Simulation summary

- Mg4ZnS3Se2 (R3m), -1% biaxial strain in the (0001) plane: DFT (PBEsol) average volume per atom 22.9 Å³/atom
- Ge3Sn (P-4m2): DFT (PBEsol) density of states N(E) averaged over approximately EF ± 0.2 eV 0.060 states/eV per atom
- NiV5 (P2/m), under biaxial strain of +0.5% in the (001) plane: BEEF-vdW density of states N(E) averaged over approximately EF ± 0.2 eV 1.321 states/eV per atom, strain energy 0.476 meV per atom, mean in-plane stress σ∥ (positive = tensile) 1.204 GPa
- Pb2CdSeS2 (C2/c): r2SCAN meta-GGA (remark: doubtful) electron effective mass 0.20 mₑ
- VCu2TeS3 (Cm), under biaxial strain of +0.75% in the (001) plane: HSE06+D3(BJ) theoretical E_gap 0.00 eV
- IrTi6Sb (Pm-3): HSE06 hybrid DFT theoretical E_gap 0.00 eV
- GaZn3O4 (I-42m): SevenNet-0 (machine-learned potential) average volume per atom 12.9 Å³/atom
- Cd2BaS3 (Immm): DFT (PBEsol) (remark: without LO-TO splitting) highest-frequency Γ mode without LO–TO splitting 262 cm⁻¹
- HfZr3Pd2 (P4mm): SevenNet-0 (machine-learned potential) GH 21.67 GPa, Hill Young's modulus EH 61.53 GPa, second-order elastic constant C11 157.8 GPa, second-order elastic constant C12 123.0 GPa, second-order elastic constant C13 111.0 GPa, second-order elastic constant C33 147.1 GPa
- LiSnAs (R-3m), -2% biaxial strain in the (10-10) plane: PET-OMAD-S (machine-learned potential) strain energy 3.822 meV per atom, mean in-plane stress σ∥ (positive = tensile) -1.418 GPa
- SrRuSn3 (I4mm): r2SCAN meta-GGA theoretical E_gap 0.00 eV
- Y2Cu3Zn (R-3m): DFT (PBEsol) bulk modulus B 92 GPa
- AlPtTa (Imma): DFT (PBEsol) E_f -0.68 eV per atom
- YBaO2Cl (P4mm): r2SCAN meta-GGA lowest optical-branch frequency at the BZ center (negative for an imaginary mode) 111.7 cm⁻¹, mean phonon thermal conductivity κph at a temperature of 300 K 9.092 W m⁻¹ K⁻¹, lattice contribution to the thermal conductivity normal to the c axis at 300 K 11.76 W m⁻¹ K⁻¹, c-axis lattice thermal conductivity at 300 K 3.753 W m⁻¹ K⁻¹, orientation-averaged phonon thermal conductivity at 300 K for isotopically pure material 9.135 W m⁻¹ K⁻¹
- Al4SiC4 (P63mc), +1.5% biaxial strain in the (0001) plane: DFT (PBEsol) average volume per atom 11.5 Å³/atom; vs lab value: unstrained Al4SiC4 (P63mc): volume = 11.20 Å³/atom (298 K, diffraction)
- Sr2SnO4 (strontium orthostannate) (Cmce), under biaxial strain of -2% in the (100) plane: HSE06 hybrid DFT unit-cell edge length a 5.809 Å, b 12.22 Å, cell parameter along the c axis 5.699 Å, mass per unit volume 5.875 g/cc, mean nearest-neighbour (NN) spacing 2.122 Å, minimum first-shell distance around O 2.025 Å
- WHfK2O6 (Fm-3m): HSE06 hybrid DFT theoretical smallest valence-to-conduction band gap at the same k-point 3.392 eV
- Cd4SSeTe2 (Cm): DFT (PBEsol) average volume per atom 30.1 Å³/atom
- Cu3Ni3Ru3Nb2Ta (P-1): SevenNet-0 (machine-learned potential) (remark: doubtful: it relaxed to a cell whose proportions differ from the given one's by over 8%) average volume per atom 13.8 Å³/atom
- Na2LiSb (F-43m): HSE06 hybrid DFT theoretical E_gap 1.24 eV
- InRh3CaGe (P-6m2): AM05 E_f -0.43 eV per atom
- AlAs (aluminum arsenide), under an applied pressure of 4.5 GPa: GW (G₀W₀@PBE) theoretical smallest valence-to-conduction band gap at the same k-point 3.443 eV; vs lab value: AlAs (F-43m) at ambient pressure: smallest direct gap = 3.1 eV (300 K, at Gamma)
- FeB-type TiSi (Pnma), -0.5% biaxial strain in the (001) plane: r2SCAN meta-GGA unit-cell edge length a 6.471 Å, b 3.617 Å, cell parameter along the c axis 5.000 Å, mass per unit volume 4.311 g/cc, mean nearest-neighbour (NN) spacing 2.473 Å, minimum first-shell distance around Si 2.384 Å; vs lab value: TiSi (Pnma): a = 6.55, b = 3.64, c = 4.99 Å (published cell of synthetic TiSi, on the paper's own axes); unstrained TiSi (Pnma): density = 4.21 g/cm³ (X-ray)
- Ga2S3 (gallium(III) sulfide) (Pbcn): DFT (PBEsol) theoretical smallest valence-to-conduction band gap at the same k-point 0.759 eV; vs lab value: Ga2S3 (Cc): band gap = 2.8 eV
- La5YAu4Ag2 (I4mm): optB86b-vdW density of states N(E) averaged over approximately EF ± 0.4 eV 0.968 states/eV per atom
- Zn3HgSeTe3 (R3m), under an applied pressure of 2 GPa: r²SCANh theoretical smallest valence-to-conduction band gap at the same k-point 0.841 eV
- Au2B2STe2Se (C2): revTPSS theoretical smallest valence-to-conduction band gap at the same k-point 0.668 eV
- Ru2SrGeAs (I4mm): DFT (PBEsol) average volume per atom 18.6 Å³/atom
- Ga5InSb6 (P3m1): DFT-LDA (remark: doubtful: it includes the strain energy of another functional's geometry) E_f -0.08 eV per atom
- TiMg (Cmme): DFT (PBEsol) E_f 0.03 eV per atom
- Al4SeS3H4 (P1): optB88-vdW (remark: doubtful: the cell isn't fully relaxed) average volume per atom 19.6 Å³/atom
- SrS2 (strontium disulfide) (I4/mcm), under an applied pressure of 4.5 GPa: r2SCAN meta-GGA (remark: without LO-TO splitting) highest-frequency Γ mode without LO–TO splitting 509 cm⁻¹; vs lab value: SrS2 (C2/c): highest zone-centre phonon = 474 cm⁻¹ (nanostructure, Raman)